Computed values

Q: What does r2SCAN give for V4WPt5 [P4/mmm]?
A: The log moment slope with log volume is 4.30 and the hydrostatic bulk modulus is 220 GPa.

Task: estimate the r2SCAN result for HoMn6Sn6 [P6/mmm] (remark: 4f moments left out).
Answer: log moment slope with log volume 0.90 and hydrostatic bulk modulus 63.4 GPa

Task: estimate the r2SCAN+U result for TaVMoO6 [P-31c].
Answer: log moment slope with log volume 0.26 and hydrostatic bulk modulus 223 GPa

Task: estimate the r2SCAN result for Y5Ni2Ga [I4/mcm].
Answer: log moment slope with log volume 2.05 and hydrostatic bulk modulus 61.8 GPa

Q: What does r2SCAN give for Ru2VSi [Fm-3m]?
A: The log moment slope with log volume is 1.21 and the hydrostatic bulk modulus is 274 GPa.

Task: estimate the r2SCAN result for WFe4Ni [F-43m].
Answer: log moment slope with log volume 2.60 and hydrostatic bulk modulus 149 GPa

Q: What does r2SCAN give for Sc2TiMnSi2 [P-4m2]?
A: The log moment slope with log volume is 1.28 and the hydrostatic bulk modulus is 96.5 GPa.

Task: estimate the r2SCAN+U result for Ba3NiGe2O8 [P-3m1].
Answer: log moment slope with log volume -0.01 and hydrostatic bulk modulus 97.5 GPa

Task: estimate the r2SCAN result for Ag5Cu2F12 [C2/m].
Answer: log moment slope with log volume -0.39 and hydrostatic bulk modulus 62.3 GPa

Q: What does r2SCAN+U give for Sr4LaCo5O15 [C2]?
A: The log moment slope with log volume is 0.42 and the hydrostatic bulk modulus is 144 GPa.

Q: What does r2SCAN give for Ni7Pt3 [Pmm2]?
A: The log moment slope with log volume is 0.80 and the hydrostatic bulk modulus is 223 GPa.

Q: What does r2SCAN give for Ti5VIr2 [P-4m2]?
A: The log moment slope with log volume is 3.47 and the hydrostatic bulk modulus is 184 GPa.

Q: What does r2SCAN give for FeIr [Cm]?
A: The log moment slope with log volume is 0.90 and the hydrostatic bulk modulus is 232 GPa.

Q: What does r2SCAN give for VW2Cr3 [P4/mmm]?
A: The log moment slope with log volume is 6.10 and the hydrostatic bulk modulus is 228 GPa.

Task: estimate the r2SCAN+U result for Sr3FeSb2O9 [C2/m].
Answer: log moment slope with log volume 0.13 and hydrostatic bulk modulus 145 GPa

Q: What does r2SCAN+U give for MgNiRhO4 [Imma]?
A: The log moment slope with log volume is 0.69 and the hydrostatic bulk modulus is 170 GPa.

Q: What does r2SCAN give for Ba2Sr6Pd [Fm-3m]?
A: The log moment slope with log volume is 2.35 and the hydrostatic bulk modulus is 12.4 GPa.

Q: What does r2SCAN give for MnRhPtZn [F-43m]?
A: The log moment slope with log volume is 0.39 and the hydrostatic bulk modulus is 187 GPa.

Task: estimate the r2SCAN result for MnIr5 [P2/m].
Answer: log moment slope with log volume 1.22 and hydrostatic bulk modulus 310 GPa

Task: estimate the r2SCAN result for Ba3ScRu2O9 [P-3m1].
Answer: log moment slope with log volume 0.15 and hydrostatic bulk modulus 167 GPa

Task: estimate the r2SCAN result for YFe3 [R-3m].
Answer: log moment slope with log volume 0.75 and hydrostatic bulk modulus 106 GPa

Task: estimate the r2SCAN result for MnNiAs [P-62m].
Answer: log moment slope with log volume 0.80 and hydrostatic bulk modulus 117 GPa

Task: estimate the r2SCAN result for CeCo2P2 [I4/mmm].
Answer: log moment slope with log volume 2.28 and hydrostatic bulk modulus 137 GPa

Task: estimate the r2SCAN+rVV10 result for Sr2MnGeSe5 [Cmc21].
Answer: log moment slope with log volume 0.07 and hydrostatic bulk modulus 42.3 GPa

Task: estimate the r2SCAN result for Ba2MnPd4As3 [P-4m2].
Answer: log moment slope with log volume 0.21 and hydrostatic bulk modulus 84.3 GPa

Task: estimate the r2SCAN result for Mn2FeSn [Imm2].
Answer: log moment slope with log volume 0.76 and hydrostatic bulk modulus 90.6 GPa

Q: What does r2SCAN give for Mg2NiAu [P4/mmm]?
A: The log moment slope with log volume is 4.72 and the hydrostatic bulk modulus is 92.8 GPa.

Q: What does r2SCAN give for Nb2VTe4 [C2/m]?
A: The log moment slope with log volume is 0.78 and the hydrostatic bulk modulus is 65.2 GPa.

Task: estimate the r2SCAN result for Mn2Ni3Zn [P4/mmm].
Answer: log moment slope with log volume 0.42 and hydrostatic bulk modulus 156 GPa

Task: estimate the r2SCAN+rVV10 result for CsYbSe2 [P63/mmc].
Answer: log moment slope with log volume -0.05 and hydrostatic bulk modulus 37.2 GPa
Measurements on it find a bulk modulus of 45.8 GPa (powder, 295 K, synchrotron XRD in a diamond anvil cell).

Q: What does r2SCAN give for ScMn6Si6 [P6/mmm]?
A: The log moment slope with log volume is 1.08 and the hydrostatic bulk modulus is 163 GPa.

Q: What does r2SCAN give for ScZr2Cu [P4mm]?
A: The log moment slope with log volume is 0.64 and the hydrostatic bulk modulus is 89.0 GPa.